First-principles data

PBEsol gives tetragonal intermetallic Ca₈AgPd₃ in P422 a density of states N(E) averaged over approximately EF ± 0.4 eV of 0.673 states/eV per atom.
LAK predicts that orthorhombic Sr₂Au₃Si (strontium gold silicide) in Pmm2 has a density of states N(E) averaged over approximately EF ± 0.2 eV of 0.389 states/eV per atom.
r²SCAN gives rhombohedral CdGa₄P₄Te in R3m a softest optical mode frequency at q = 0 (negative if unstable) of 24.75 cm⁻¹.
MACE-MPA-0 (machine-learned potential) gives rhombohedral Ga₂Al₂P₃Sb in R3m an elastic stiffness c44 of 32.35 GPa, a Poisson's ratio (Voigt–Reuss–Hill average) of 0.297, a theoretical Vickers hardness (Hv, empirical model) of 5.256 GPa, a longitudinal sound velocity vl (polycrystalline) of 5.694 km/s, a speed of sound (shear waves, polycrystal) of 3.060 km/s and a Debye temperature ΘD from the average sound velocity of 358.8 K.
HSE12 gives orthorhombic intermetallic MgMnPt₂ in Pmmm (at 4.5 GPa) a cell volume per atom of 15.0 Å^3/atom.
When unstrained GaS (P63/mmc) is measured, the band gap is 2.5 eV. r2SCAN+D3(BJ) gives 2H-GaS (+3% uniaxial strain along [11-20], other dimensions held) a calculated band gap of 1.72 eV.
HSE06 gives orthorhombic FeB (iron boride) in Cmcm (+2.4% biaxial strain in the (001) plane, other dimensions held) (remark: doubtful: the cells may be in different spin or electronic states, so their differences needn't come from the stated change) a softest optical mode frequency at q = 0 (negative if unstable) of 124.2 cm⁻¹.
PBEsol predicts that cubic intermetallic MnGa in Pm-3m (remark: without LO-TO splitting) has a top zone-centre optical mode of 263 cm⁻¹.
RPA@r2SCAN predicts that orthorhombic NbMo₂Si₆ (niobium molybdenum silicide) in C222 has a formation energy from the elements of -0.43 eV atom⁻¹.
r²SCAN gives rhombohedral RbLi₂YCl₆ (rubidium lithium yttrium chloride) in R-3 a unit-cell parameter a of 6.564 angstrom, a unit-cell edge length c of 23.58 angstrom, a ρ of 2.270 g/cm^3, a mean nearest-neighbour (NN) spacing of 2.629 angstrom, a minimum first-shell distance around Rb of 3.310 angstrom and a maximum first-shell bond length around rubidium of 3.310 angstrom.
DD-r2SCANH gives cubic Ba₂TlTaO₆ (barium thallium tantalum oxide) in Fm-3m a calculated direct band gap of 4.865 eV.
HSE06 gives monoclinic GaBAl₄N₆ in Cm a calculated band gap of 4.29 eV.
HSE06 gives SrAl2Te4 in I422 (-2.25% biaxial strain in the (001) plane) a calculated direct band gap of 2.288 eV.
WC gives hexagonal CsBeAs (cesium beryllium arsenide) in P-6m2 a longitudinal sound velocity vl (polycrystalline) of 4.052 km/s, a speed of sound (shear waves, polycrystal) of 2.442 km/s and a Debye temperature ΘD from the average sound velocity of 272.6 K.
r²SCAN predicts that orthorhombic V₄CN₃ in Pmm2 has an electrical resistivity at 300 K of 34.9 uOhm cm.
r2SCAN+D4 predicts that CdSbO2Cl in P21/m has an effective mass of electrons of 0.72 m₀.
HSE06 gives tetragonal Au₃P₂ (gold phosphide) in P-4m2 a cell volume per atom of 18.1 Å^3/atom.
PBEsol predicts that Ga2AlP2As in Imm2 (+3% biaxial strain in the (010) plane) has a calculated band gap of 1.11 eV.
PET-OMat-S (machine-learned potential) gives orthorhombic intermetallic TiTaWMo in Cmm2 a K0 of 200 GPa.
LDA predicts that CGe3Si in Imm2 has a density of states N(E) averaged over approximately EF ± 0.2 eV of 0.044 states/eV per atom.
r2SCAN+D3(BJ)-ATM gives Rb2NaAgTiSe4 in C222 (remark: doubtful: the cell and its end members may not have kept one structure) a mixing energy relative to Rb₂Ag₂TiSe₄ and Rb₂Na₂TiSe₄ in the C222 structure of -6.013 meV atom⁻¹.
Hartree-Fock predicts that tetragonal MgZnCdBeSe₄ in I-4 has a cell volume per atom of 25.1 Å^3/atom.
MACE-MPA-0 (machine-learned potential) gives rhombohedral SrPbTe₂ (strontium lead telluride) in R-3m a cell volume per atom of 37.0 Å^3/atom.
Experimentally, unstrained MgTiO3 (geikielite, R-3) has a band gap of 3.7 eV. DD-r2SCANH predicts that LiNbO3-type MgTiO₃ in R3c (+2% uniaxial strain along [11-20]) has a calculated band gap of 5.80 eV.
PBEsol predicts that hexagonal ZnMoN₂ (zinc molybdenum nitride) in P6₃/mmc (+0.75% biaxial strain in the (10-10) plane) (remark: without LO-TO splitting) has a top zone-centre optical mode of 715 cm⁻¹.
r²SCAN gives monoclinic Sr₂InBiO₆ (strontium indium bismuth oxide) in C2/m an average nearest-neighbor distance at the 4-coordinate In site of 2.148 angstrom.
PET-OMat-S (machine-learned potential) predicts that trigonal intermetallic PtAl₅ in P-3m1 has a cell volume per atom of 16.1 Å^3/atom.
r²SCAN predicts that monoclinic YScAl₂N₄ (yttrium scandium aluminum nitride) in C2/m has a softest optical mode frequency at q = 0 (negative if unstable) of 183.8 cm⁻¹, an average electronic part of the relative permittivity of 7.150 and a long-wavelength refractive index n∞ averaged over polarisation directions of 2.674.
r2SCAN+D3(BJ) gives monoclinic BiSbTe₂I₂ in Pm a ρ of 6.197 g/cm^3, a mean nearest-neighbour (NN) spacing of 3.052 angstrom, an average bond length from Bi to its 6 closest atoms of 3.145 angstrom and an average bond length from Sb to its 6 closest atoms of 3.114 angstrom.
In experiments on Co2MnGa (Fm-3m), the net moment is 1.02 μB/atom (at 5 K, by SQUID magnetometry, on a single crystal). r2SCAN+SOC gives Heusler Co₂MnGa in Fm-3m (-2% biaxial strain in the (111) plane) a magnetic moment per atom of 1.07 μ_B/atom.
Experiment gives KNbO3 (Amm2) an electronic permittivity of 4.5 (single crystal, at 1060 nm, square of refractive index at 1.06 um) and a refractive index of 2.3. r²SCAN predicts that orthorhombic KNbO₃ (potassium niobium oxide) in Amm2 has an average electronic part of the relative permittivity of 4.894 and a long-wavelength refractive index n∞ averaged over polarisation directions of 2.212.
PBEsol0 gives orthorhombic B₃NP₂ in Imm2 (-1.5% uniaxial strain along [010]) a calculated band gap of 2.21 eV.